Computed values

Cu3GeTe4 (space group I-42m) by r²SCAN+rVV10 -> shear modulus 22 GPa, Young's modulus of elasticity 58 GPa
CuIn2PS2 (space group I-4m2) by r²SCAN+rVV10 -> shear modulus 28 GPa, Young's modulus of elasticity 75 GPa
Ti3AlC2 (space group P63/mmc) by r2SCAN -> shear modulus 139 GPa, Young's modulus of elasticity 326 GPa; vs expt.: shear modulus = 124 GPa (295 K, pulse-echo ultrasound), Young's modulus = 260 GPa (polycrystal, nanoindentation)
MgB12 (magnesium dodecaboride) (space group Fm-3m) by r2SCAN -> shear modulus 178 GPa, Young's modulus of elasticity 416 GPa
Cu2TiSe3 (space group C2/m) by r2SCAN -> shear modulus 29 GPa, Young's modulus of elasticity 74 GPa
Ba24Zr5VO36 (space group P-1) by r2SCAN -> shear modulus 39 GPa, Young's modulus of elasticity 101 GPa
Sr2SiTe2Se2 (space group P2_1/m) by r2SCAN -> shear modulus 16 GPa, Young's modulus of elasticity 42 GPa
NaVTeO6 (space group P-31c) by r2SCAN -> shear modulus 30 GPa, Young's modulus of elasticity 78 GPa
Zr4BN (space group Imma) by r2SCAN -> shear modulus 64 GPa, Young's modulus of elasticity 164 GPa
Nb2AlB6 (space group P6/mmm) by r²SCAN+rVV10 -> shear modulus 165 GPa, Young's modulus of elasticity 406 GPa
TlSrVO4 (space group P2_12_12_1) by r2SCAN -> shear modulus 32 GPa, Young's modulus of elasticity 82 GPa
KTaO3 (potassium metatantalate) (space group Pm-3m) by r2SCAN -> shear modulus 135 GPa, Young's modulus of elasticity 334 GPa; vs expt.: shear modulus = 124 GPa, Young's modulus = 316 GPa
Pb3TiO5 (space group Pmmn) by r2SCAN -> shear modulus 23 GPa, Young's modulus of elasticity 59 GPa
6H-perovskite Ba3ScIr2O9 by r2SCAN -> shear modulus 64 GPa, Young's modulus of elasticity 168 GPa
MnCr2Se4 (space group C2/m) by r2SCAN -> shear modulus 36 GPa, Young's modulus of elasticity 91 GPa
SrRh4As2 (space group P4_2/mnm) by r2SCAN -> shear modulus 64 GPa, Young's modulus of elasticity 170 GPa
GaSn2Sb (space group I-42d) by r²SCAN+rVV10 -> shear modulus 27 GPa, Young's modulus of elasticity 68 GPa
Sr8Sb5I (space group I-4) by r²SCAN+rVV10 -> shear modulus 22 GPa, Young's modulus of elasticity 53 GPa
Zn17CoW18N36 (space group P-3m1) by r2SCAN -> shear modulus 120 GPa, Young's modulus of elasticity 317 GPa
MnFe4Ga (space group P3m1) by r2SCAN -> shear modulus 65 GPa, Young's modulus of elasticity 170 GPa
YNiAl4 (space group Cmcm) by r2SCAN -> shear modulus 67 GPa, Young's modulus of elasticity 164 GPa
HfW15B16 (space group C2) by r2SCAN -> shear modulus 205 GPa, Young's modulus of elasticity 514 GPa
AgCd7Sn8Sb8As8 (space group P1) by r²SCAN+rVV10 -> shear modulus 18 GPa, Young's modulus of elasticity 49 GPa
LaAg5F8 (space group I-4m2) by r2SCAN -> shear modulus 9 GPa, Young's modulus of elasticity 25 GPa
CaHfSi2O7 (space group C2) by r2SCAN -> shear modulus 69 GPa, Young's modulus of elasticity 180 GPa
Ni3P-type Ta3Ge by r2SCAN -> shear modulus 78 GPa, Young's modulus of elasticity 208 GPa
ErCuGe (space group P63mc) by PBEsol -> shear modulus 68 GPa, Young's modulus of elasticity 167 GPa
BaHfSi3O9 (space group P-6c2) by r2SCAN -> shear modulus 54 GPa, Young's modulus of elasticity 139 GPa
LaBi3Ni4O12 (space group P1) by r²SCAN+U -> shear modulus 64 GPa, Young's modulus of elasticity 167 GPa
ordered Mg0.2Zn0.8S (space group I-4) by r2SCAN -> shear modulus 32 GPa, Young's modulus of elasticity 83 GPa
perovskite potassium trifluoromagnesate (space group Pm-3m) by r²SCAN+rVV10 -> shear modulus 54 GPa, Young's modulus of elasticity 132 GPa; vs expt.: shear modulus = 48.9 GPa (298 K, ultrasonic pulse superposition)
Ni2PdTe4 (space group Fd-3m) by PBEsol -> shear modulus 23 GPa, Young's modulus of elasticity 63 GPa